At the GFN1-xTB (tight binding) level, orthorhombic Sn2PbSi5 [Cmm2] shows a volume of 26 Å³/atom.

According to PET-OMAD-S (machine-learned potential), ZnGeN2 [P3m1] (+2.4% uniaxial strain along [11-20]) (remark: without LO-TO splitting) has a highest zone-center phonon frequency of 748 cm-1. When unstrained ZnGeN2 (Pna21) is measured, the highest zone-centre phonon is 785.9 cm⁻¹ (single crystal, polarized micro-Raman).